Simulation summary

PET-OMat-S+D3(BJ) (machine-learned potential) run on zirconium tetrabromide in P2/c, (001) in-plane biaxial strain of +1.5% finished: volume = 33.2 Å³ per atom
GFN1-xTB (tight binding) run on WZ gallium arsenide, uniaxially strained by -1.6% along [1-100] finished: volume = 23.9 Å³ per atom; vs experimental value: unstrained GaAs (F-43m): volume 22.59 Å³/atom (diffraction)
PBEsol run on Pb2SnTiO6 in Fm-3m finished: volume = 12.8 Å³ per atom
PBE run on Nb3NiZn in I4mm finished: volume = 16.0 Å³ per atom
PBEsol run on CrTiCN in Cm, (001) in-plane biaxial strain of +1.2% finished: volume = 9.1 Å³ per atom
PBE run on ZB indium phosphide, (110) in-plane biaxial strain of +2.4% finished: volume = 27.2 Å³ per atom; vs experimental value: unstrained InP (F-43m): volume 25.41 Å³/atom (diffraction)
vdW-DF-cx run on layered lithium cobalt oxide in R-3m finished: volume = 8.1 Å³ per atom; vs experimental value: volume 8.04 Å³/atom (298 K, diffraction)
r²SCAN run on Ga2Al2PAs3 in Cm finished: volume = 22.2 Å³ per atom
SevenNet-l3i5 (machine-learned potential) run on LuGaO3 in P6_3cm finished: volume = 12.0 Å³ per atom
PET-MAD-S 1.6 (machine-learned potential) run on Sn2PbSi in P-4m2 finished: volume = 32.6 Å³ per atom
r2SCAN+D3(BJ) run on GaAlP2 in P-4m2, uniaxially strained by -0.8% along [100] finished: volume = 20.2 Å³ per atom
PBE run on Cs2InAlH6 in Fm-3m finished: volume = 17.6 Å³ per atom
PBE run on PtFe in Pm-3m (remark: not the ground state) finished: volume = 14.4 Å³ per atom; vs experimental value: PtFe (P4/mmm): volume 13.80 Å³/atom (diffraction)
PET-OMAD-S (machine-learned potential) run on W2MoGeSi5 in Cm finished: volume = 13.6 Å³ per atom
PBE run on TiNb3Al2C2 in P-3m1 finished: volume = 14.4 Å³ per atom
MACE-MPA-0 (machine-learned potential) run on Mg4Zn3O7 in R-3m, R-3m order with 43% unlike pairs finished: volume = 9.9 Å³ per atom
MACE-MPA-0 (machine-learned potential) run on KBaHfNbO6 in F-43m finished: volume = 14.1 Å³ per atom
PET-OMat-S (machine-learned potential) run on HfTiSi2 in P2_1/m, (001) in-plane biaxial strain of +1.2% finished: volume = 16.3 Å³ per atom
PBEsol run on InGaSe3 in P63/mmc finished: volume = 24.6 Å³ per atom
PBEsol run on cubic calcium zirconate finished: volume = 13.8 Å³ per atom; vs experimental value: volume 12.99 Å³/atom (diffraction)
r²SCAN run on In3GaTe2Se2 in F222, uniaxially strained by -1% along [001] finished: volume = 29.8 Å³ per atom
PET-MAD-S 1.6 (machine-learned potential) run on AlVC2 in R3m finished: volume = 11.8 Å³ per atom
PBEsol run on Ti2V2Si3Ge in Pm finished: volume = 14.1 Å³ per atom
PBE run on Li2TaAsO6 in R3, (0001) in-plane biaxial strain of +2.4% finished: volume = 10.1 Å³ per atom